At the MS2 level, MnFeCoNi [Pmmm] (remark: doubtful: it includes the strain energy of another functional's geometry) shows a formation energy of 0.0 eV per atom.

According to SevenNet-l3i5 (machine-learned potential), WMoCr2C2 [Pm] has a formation energy of -0.1 eV per atom.

According to DFT (r2SCAN), TiVO3 [Pm-3m] (remark: not the ground state; without LO-TO splitting) has a highest zone-center phonon frequency of 658 cm⁻¹.

At the DFT (PBEsol) level, Al2 Ga2 S5 Se1 [#5] shows a mean electron effective mass of 0.43 electron masses.

At the DFT (r2SCAN) level, BaCuZn$_2$ intermetallic [#63] (-0.75% strain applied along the [100] axis) shows a lattice constant a of 4.089 Å, a lattice constant b of 11.78 Å, a lattice constant c of 7.530 Å, a density of 6.075 g/cm³, a mean distance to the nearest neighbour of 2.678 Å and a shortest distance from Zn to its first shell of neighbours of 2.515 Å.

At the hybrid DFT (HSE06) level, beta-HgS [F-43m] shows a calculated band gap of 0.4 eV. Experimentally, HgS (F-43m) has an optical gap of 0.54 eV (film, absorption edge from transmission and reflection).

According to DFT (PBEsol), Ni3Al2 [P4/mbm] (at 6 GPa) has a volume of 12 Å³ per atom.

According to MS1, the cesium barium cadmium arsenide Cs$_2$BaCdAs$_2$ [#5] has a calculated band gap of 0.8 eV.

According to DFT (PBEsol), hexagonal Mn3Ge [P63/mmc] (+0.75% uniaxial strain along [0001]) has a net magnetic moment of 1.1 μB per atom. In the lab, unstrained Mn3Ge (D0_22, I4/mmm) shows a saturation moment per atom of 0.23 μB (298 K, composition Mn3.4Ge).

According to DFT (PBEsol), VAu$_4$ intermetallic [#87] (FM configuration) has a volume of 16 Å³ per atom.

At the DFT (PBEsol) level, Na1 Sb1 Te2 [#1] (P1 ordered phase, 58% dissimilar pairs) shows a volume of 31 Å³ per atom.

At the DFT (PBEsol) level, TiV$_2$W intermetallic [#71] shows a bulk modulus of 193 GPa.

At the PET-OMAD-S (machine-learned potential) level, Ru$_2$PtPdNi$_4$ intermetallic [#25] (ε$_{biax}$ = +2% in the (010) plane, all other strains zero) shows an energy relative to the unstrained cell of 15.58 meV/atom and a mean in-plane stress, positive in tension of 9.668 GPa.

According to hybrid DFT (HSE06), Ba$_4$Pd intermetallic [#221] (at the lattice parameters of Ba$_4$Ni) has a Poisson's ratio (Hill average) of 0.273, a longitudinal speed of sound in a polycrystal of 2.597 km/s, a transverse speed of sound in a polycrystal of 1.452 km/s and an elastic Debye temperature of 128.9 K.

At the optB88-vdW level, the zirconium selenide Zr$_5$Se$_4$ [#87] shows a volume of 22 Å³ per atom.

According to DFT (PBEsol), S4 Si1 Y5 [#87] has a lowest optical phonon at the zone centre (negative if imaginary) of 111.4 cm⁻¹.

At the DFT (PBEsol) level, Ge1 Hg2 Te4 [#121] shows a volume of 33 Å³ per atom.

According to DFT-LDA, the palladium lead antimonide Pd$_5$PbSb [#123] has a density of states within about 0.2 eV of the Fermi level of 0.424 states/eV per atom.

At the DFT (PBEsol) level, Au1 Ge1 In1 S4 [#82] (remark: doubtful) shows an elastic constant C44 of -2.29 GPa.

According to DFT (r2SCAN), TiSiO4 [I41/a] (+1.5% uniaxial strain along [110]) has a calculated band gap of 2.8 eV.

According to PET-OMat-S (machine-learned potential), TiNb2Al [P42/mmc] has an elastic constant C11 of 118.8 GPa, an elastic constant C12 of 153.2 GPa, an elastic constant C13 of 106.6 GPa, an elastic constant C33 of 185.4 GPa and an elastic constant C44 of 27.40 GPa.

At the DFT-LDA level, As1 S3 Tl3 [#160] ((0001)-plane biaxial strain: -0.8%) shows a volume of 24 Å³ per atom. When unstrained As1 S3 Tl3 (R3m) is measured, the volume is 26.41 Å³/atom (diffraction).

According to PBEsol+DMFT, the barium lanthanum cobalt oxide Ba$_2$LaCoO$_6$ [#225] has a largest lasting moment of a d shell in the paramagnet of 1.947 μB and a largest instantaneous moment of a d shell of 2.310 μB.

At the DFT (r2SCAN) level, Ag1 Cu1 K2 Te2 [#187] shows a hole mass (harmonic mean over directions) of 0.192 m_e, a shear modulus (Hill average) of 17.38 GPa, a Young's modulus (Hill average) of 43.42 GPa, an elastic constant C11 of 79.46 GPa and an elastic constant C12 of 34.58 GPa.

At the DD-PBE0 level, C4H9NS3 [P212121] shows a calculated band gap of 3.9 eV.

At the MACE-MPA-0 (machine-learned potential) level, VTi5C6 [C2/m] (+0.75% biaxial strain in the (100) plane) shows a volume of 10 Å³ per atom.

At the MACE-MPA-0 (machine-learned potential) level, TiAuAg intermetallic [#107] shows a lowest optical phonon at the zone centre (negative if imaginary) of 130.0 cm⁻¹.

According to optPBE-vdW, C2H5NO2 [P1] (at 4 GPa) has a volume of 7 Å³ per atom. Measurements on C2H5NO2 (P1) at ambient pressure find a volume of 7.79 Å³/atom (290 K, diffraction).

At the PET-OMat-S (machine-learned potential) level, the lanthanum lead oxide La$_4$Pb$_2$O [#139] (-2.4% strain applied along the [100] axis) shows a volume of 30 Å³ per atom.

At the PET-MAD-S 1.6 (machine-learned potential) level, Mg2 Se2 Sn3 Te3 [#71] shows a volume of 28 Å³ per atom.

According to DFT (r2SCAN), the lithium silver aluminum selenide LiAgAl$_2$Se$_4$ [#121] has an elastic constant C33 of 67.47 GPa, an elastic constant C44 of 17.79 GPa, a Poisson's ratio (Hill average) of 0.339, a longitudinal speed of sound in a polycrystal of 4.200 km/s, a transverse speed of sound in a polycrystal of 2.075 km/s and an elastic Debye temperature of 241.1 K.

According to DFT (r2SCAN), the hafnium nitride HfN [#189] ((0001)-plane biaxial strain: +1.5%) has an energy relative to the unstrained cell of 8.800 meV/atom and a mean in-plane stress, positive in tension of 7.448 GPa.